DFT results

Formula, Functional, Atomic volume [Å³ per atom], expt.
cubic KO3Ta, r2SCAN+D3(BJ), 13, "volume = 12.69 Å³/atom (298 K, diffraction)"